DFT results

Zn2Gd intermetallic in Fd-3m, no. 227 (uniaxial [110] strain of +2%) was studied in PET-OMat-S (machine-learned potential), where its E_strain equals 2.008 meV per atom and its σ (uniaxial, tension positive) equals 1.646 GPa. Within LDA, LaZnSi in P-6m2 is found to have an average volume per atom of 21.4 Å³/atom. Within r2SCAN, MnCo4Al2Cd intermetallic in Pmmm, no. 47 is found to have an average volume per atom of 12.4 Å³/atom. Hf5Ga6 in Cmmm was studied in r2SCAN, where its density of electronic states g(E) within roughly 0.4 eV on either side of the Fermi level equals 0.435 states/eV per atom. Ba3SrGe2O6 in P-3m1, no. 164 (-1% isotropic strain within the (10-10) plane) was studied in rMS-RPBEl, where its calculated min. direct gap equals 2.603 eV. Within r2SCAN+rVV10, Si7C5Ge2 in R3m, no. 160 (at 2 GPa) is found to have a cell length a of 3.013 Å, a length of lattice vector c of 68.88 Å, a density ρ of 3.696 g/cm^3, an avg. NN distance rNN of 1.949 Å, a smallest first-neighbour distance of carbon of 1.849 Å and a distance from C to its farthest first-shell neighbor of 1.902 Å. Sc8Ru2ZnCd intermetallic in I4/mmm, no. 139 (at the lattice parameters of Sc8Ru2ZnCu) was studied in PBEsol (remark: doubtful), where its density of electronic states g(E) within roughly 0.4 eV on either side of the Fermi level equals 1.105 states/eV per atom and its largest local magnetic moment (spin contribution) equals 0.206 μ_B. the hafnium gallium oxide Hf4GaO8 in F-43m, no. 216 (-1% isotropic strain within the (001) plane) was studied in HSE03, where its average volume per atom equals 15.0 Å³/atom. Within PBEsol+DMFT, Hf3Ni in I4/mmm is found to have a calculated bandgap energy of 0.00 eV. TaFe4Hg intermetallic in F-43m, no. 216 was studied in r2SCAN, where its density of electronic states g(E) within roughly 0.2 eV on either side of the Fermi level equals 0.914 states/eV per atom, its spin polarization near EF equals -47.61 %, its G_VRH equals 77.98 GPa, its Young's modulus (Voigt–Reuss–Hill average) equals 197.0 GPa, its second-order elastic constant C11 equals 212.0 GPa and its second-order elastic constant C12 equals 101.7 GPa. Within r2SCAN, Fe6AlGaSi4 in P6/mmm is found to have a density of electronic states g(E) within roughly 0.4 eV on either side of the Fermi level of 0.436 states/eV per atom, a spin polarization near EF of -29.69 %, a G_VRH of 102.2 GPa, a Young's modulus (Voigt–Reuss–Hill average) of 249.8 GPa, a second-order elastic constant C11 of 323.4 GPa and a second-order elastic constant C12 of 86.80 GPa. Ag2Sn5 intermetallic in C2/m, no. 12 was studied in PET-OMat-S (machine-learned potential) (remark: doubtful), where its G_VRH equals 12.91 GPa, its Young's modulus (Voigt–Reuss–Hill average) equals 35.79 GPa, its polycrystalline Poisson's ratio ν (Hill average) equals 0.386, its polycrystalline longitudinal sound velocity equals 3.006 km s⁻¹, its transverse wave speed cT in a polycrystalline solid equals 1.296 km s⁻¹ and its Debye temperature ΘD from the average sound velocity equals 149.2 K. the titanium zinc germanide Ti5ZnGe2 in I4/mmm, no. 139 was studied in r2SCAN, where its density of electronic states g(E) within roughly 0.2 eV on either side of the Fermi level equals 0.910 states/eV per atom. RbIBr2 (rubidium dibromoiodide) in R-3m, no. 166 (uniaxial [0001] strain of +1.2%) was studied in PBEsol, where its calculated min. direct gap equals 2.162 eV. Within HSE06, In3Ga2As3Sb2 in I-4m2 is found to have a calculated bandgap energy of 0.27 eV. CrPt4Pd3 intermetallic in I4/mmm, no. 139 was studied in PBEsol+DMFT, where its largest lasting magnetic moment of any d shell in the paramagnetic regime equals 3.197 μ_B and its largest instantaneous d-electron local moment equals 3.507 μ_B. C5H8NO3PS in P2_1/c, no. 14 (at 4.5 GPa) was studied in r2SCAN+D3(BJ) (remark: doubtful), where its conduction-band effective mass equals 5.69 m_0. Within r2SCAN, FeCoPtNi intermetallic in Pmmm, no. 47 (-1% isotropic strain within the (001) plane) is found to have a density of electronic states g(E) within roughly 0.2 eV on either side of the Fermi level of 0.487 states/eV per atom, a spin polarization near EF of -39.89 % and a largest local magnetic moment (spin contribution) of 3.113 μ_B. Within PBEsol, Sc2Cu9Ga in P4/mmm (on the lattice of Sc2Co9Ga) is found to have a density of electronic states g(E) within roughly 0.4 eV on either side of the Fermi level of 0.540 states/eV per atom. Within PBEsol, the magnesium nickel telluride MgNi2Te3 in P6_322, no. 182 is found to have an average volume per atom of 20.1 Å³/atom. Within v2-sregTM, Zr4Ta2SiC4 in C2/m, no. 12 is found to have a density of electronic states g(E) within roughly 0.4 eV on either side of the Fermi level of 0.329 states/eV per atom. Within WC, Rh2CoAl3 intermetallic in P4/mmm, no. 123 is found to have a density of electronic states g(E) within roughly 0.2 eV on either side of the Fermi level of 0.326 states/eV per atom. Co2Pt4AuCu intermetallic in P4mm, no. 99 (-1.5% isotropic strain within the (110) plane) was studied in PBEsol+DMFT, where its calculated bandgap energy equals 0.00 eV. Within MACE-MPA-0 (machine-learned potential), Ni12AlAgCu2 intermetallic in P-1, no. 2 (-1.5% isotropic strain within the (010) plane) is found to have an E_strain of 3.822 meV per atom and an average in-plane normal stress (+ tensile, − compressive) of -3.654 GPa. Co2Ni3Si10 in Immm (+2.4% biaxial strain in the (001) plane) was studied in GFN1-xTB (tight binding), where its average volume per atom equals 14.6 Å³/atom. rock-salt InP in Fm-3m was studied in MACE-MPA-0 (machine-learned potential), where its G_VRH equals 36.61 GPa, its Young's modulus (Voigt–Reuss–Hill average) equals 95.51 GPa, its second-order elastic constant C11 equals 146.0 GPa, its second-order elastic constant C12 equals 49.00 GPa, its second-order elastic constant C44 equals 30.30 GPa and its polycrystalline Poisson's ratio ν (Hill average) equals 0.304. Experiment gives InP (F-43m) a shear modulus of 34.3 GPa (isotropic average of measured elastic constants), a Young's modulus of 89 GPa and a Poisson's ratio of 0.36. Mn2Fe5Co in P4mm was studied in MEAM (force field), where its bulk modulus equals 169 GPa. In2Ga2Sn3 intermetallic in P-1, no. 2 was studied in BEEF-vdW, where its density of electronic states g(E) within roughly 0.2 eV on either side of the Fermi level equals 0.451 states/eV per atom. Within HSE06, the iron platinum silicide Fe3Pt4Si in I4/mmm, no. 139 is found to have a calculated bandgap energy of 0.00 eV. In6N2P3Sb in Pm, no. 6 (-0.5% isotropic strain within the (010) plane) was studied in r2SCAN, where its density of electronic states g(E) within roughly 0.4 eV on either side of the Fermi level equals 0.078 states/eV per atom, its E_strain equals 0.509 meV per atom and its average in-plane normal stress (+ tensile, − compressive) equals -0.626 GPa. tetragonal zirconium dioxide ([001], [110] shear strain component = +0.75%) was studied in GLLB-SC, where its calculated bandgap energy equals 7.21 eV. Experiment gives unstrained ZrO2 (tetragonal, P42/nmc) a band gap of 5.8 eV. Within SCAN+rVV10, the lutetium vanadium bismuth oxide LuVBiO in Pmma, no. 51 (remark: doubtful: it includes the strain energy of another functional's geometry) is found to have a formation energy per atom of -1.65 eV atom⁻¹.